Computed values

Formula  Symmetry  Method  Result  measured
Ag2S  Cmcm  DFT (r2SCAN)  V/N 20.4 Å³ per atom  Ag2S (P21/c): volume 18.95 Å³/atom (diffraction)
TiC on 1.8 nm HfO2 and 0.77 nm SiO2, oxygen plane with 1 N, contact plane with 4 Hf  -  Ours   (PBE)  transistor threshold voltage V$_{TH}$ -0.392 V; channel carrier density n$_{s}$ 16.9 10¹²/cm²; effective work function φ$_{eff}$ 3.82 eV; work of separation W$_{sep}$ 4.91 J m⁻²  -
LiGaSe2  Pna21  hybrid DFT (HSE06)  computed band gap 3.26 eV  band gap 3.3 eV (powder, diffuse reflectance)
hBN with C on B(0,0) N(-1,-2)  -  r2SCAN Berry phase and orbital centroids  Stark dipole moment 12.0 D  -
(001)-oriented Er$_{3}$Pt$_{2}$ surface  C2/m  DFT (r2SCAN)  surface energy γ 0.77 J m⁻²  -
(001)-oriented Hg$_{5}$Ga$_{2}$Te$_{8}$ surface  P$\bar{4}$m2  DFT-PBE  surface energy γ 0.02 J m⁻²  -
WMoO6  R3  r2SCAN+U  V/N 13.4 Å³ per atom  -
(11$\bar{2}$)-oriented AcThB$_{2}$C$_{2}$ surface  C2/m  DFT (r2SCAN)  work function 2.39 eV  -
Gd2LuO4I  Imm2  BEEF-vdW  volumetric mass density 6.97 g/cc  -
MoN2  I-42d  r2SCAN+rVV10  volumetric mass density 2.87 g/cc; crystal binding energy relative to isolated atoms 5.27 eV atom⁻¹  -
LuPtIn  P-62m  DFT (r2SCAN)  net magnetic moment μ 0.00 μB per atom  -
Si: the Si(001) surface with 1 N and 3 O added, structure f14380  -  DFT (r2SCAN)  E − E$_{initial}$ -0.81 eV  -